DFT results

## K2Ge2O3 [I2_13]
r2SCAN+rVV10 results
bulk modulus B_0: 38 GPa

## AuTlGeTe3 [I422]
r2SCAN meta-GGA results
ρ: 7.11 g/cm^3
E_hull (compound itself excluded from the hull): 6 meV atom⁻¹
cohesive energy (E_coh): 2.87 eV per atom

## Au4Li [I4/m]
DFT (PBEsol) results
elastic shear modulus: 35 GPa
Young modulus: 96 GPa

## FeTiB [P-62m]
r2SCAN meta-GGA results
formation energy from the elements: -0.59 eV per atom

## Sn2CuCoHf2 [I-42d], temperature: 300
Boltzmann equation in r2SCAN results
lattice thermal conductivity (κ_xx + κ_yy + κ_zz)/3 at 300 K in r2SCAN: 12.0 W/m·K
worst-direction phonon thermal conductivity k_ph at 300 K (Boltzmann transport, r2SCAN): 11.95 W/m·K
κ_ph anisotropy ratio (max/min, 300 K, r2SCAN-BTE): 1.01
mean phonon Γ/ω at 300 K (r2SCAN BTE): 0.57 %
relative coherence contribution to the lattice thermal conductivity at 300 K (BTE, r2SCAN): 2.33 %

## GaInLiGeAs [R3m]
r2SCAN+rVV10 with the gap of HSE06, with independent particles results
imaginary part of the film's refractive index at 365 nm: 2.24
real part of the film's complex refractive index at 365 nm: 3.91

## Sn2TlBr5 [I4/mcm]
r2SCAN+rVV10 results
elastic shear modulus: 11 GPa
Young modulus: 28 GPa

## CrMg2H6 [C2/c]
HSE06 hybrid DFT results
computed band-gap energy: 1.29 eV

## Ac2Si2O7 [Pnma]
r2SCAN meta-GGA results
ρ: 6.17 g/cm^3
E_hull (compound itself excluded from the hull): -75 meV atom⁻¹
cohesive energy (E_coh): 6.81 eV per atom

## Mg2B2O5 [P-1]
HSE06 hybrid DFT results
computed smallest valence-to-conduction band separation at the same k-point: 7.27 eV

## B3O3N [R32]
HSE06 hybrid DFT results
formation energy from the elements: -2.12 eV per atom

## SrGeO3 [Pm-3m]
HSE06 hybrid DFT results
atomic volume: 10.9 Å^3/atom
lab value: SrGeO3 (C2/c): volume = 15.91 Å³/atom (293 K, diffraction)

## BaSrCu4O4 [I-4m2]
r2SCAN+U results
net spin moment: 0.00 μ_B/atom

## K2LiCoH6 [R-3m]
HSE06 hybrid DFT results
computed band-gap energy: 4.72 eV

## InPtLi2 [F-43m]
DFT (PBEsol) results
bulk modulus B_0: 82 GPa

## Sn2Mn2LaSr [P4mm]
r2SCAN meta-GGA results
ρ: 5.83 g/cm^3
E_hull (compound itself excluded from the hull): 45 meV atom⁻¹
cohesive energy (E_coh): 3.65 eV per atom
total DOS at the Fermi energy: 0.61 per eV per atom

## Mg14Ti7O12N9 [P-3m1], wavelength: 555, thickness: 200
DFT (PBEsol) results
minimum plasma energy over polarizations: 0.00 eV
second-largest principal plasma energy ħω_p as a fraction of the largest: 1
spectral reflectance at 555 nm: 10 %
negative of the ratio of the real to the imaginary part of the permittivity at 555 nm: 0.00
CIELAB L*: 40
CIELAB a*: 11

## IrRu3Sn6LaTe6 [R-3]
DFT (PBEsol) results
elastic shear modulus: 55 GPa
Young modulus: 139 GPa

## Cd2GeSiAs2P2 [P1], start: r²SCAN, carriers: holes
G0W0@r2SCAN, with spin-orbit coupling where it matters, averaged at 300 K, over all directions results
average effective mass of holes in one-shot GW: 0.32 mₑ

## InCd2SbTe2 [Pmn2_1]
r2SCAN+rVV10 results
atomic volume: 34.6 Å^3/atom

## Be7TaSc [R-3m]
r2SCAN meta-GGA results
maximum zone-center phonon frequency without the nonanalytic correction: 684 cm⁻¹
frequency of the lowest-lying optical mode: 129 cm⁻¹
rms vibrational wavenumber: 447 cm⁻¹

## In2S3 [R3m]
HSE06 hybrid DFT results
computed smallest valence-to-conduction band separation at the same k-point: 2.11 eV
lab value: In2S3 (β, I41/amd): smallest direct gap = 2.03 eV (300 K, optical)

## K2NiF6 [R-3m]
r2SCAN meta-GGA results
net spin moment: 0.00 μ_B/atom

## SnGe2Si [I-42d]
DD-r2SCANH with spin-orbit coupling results
lowest direct band-to-band transition energy minus band gap in DD-r2SCANH: 0.11 eV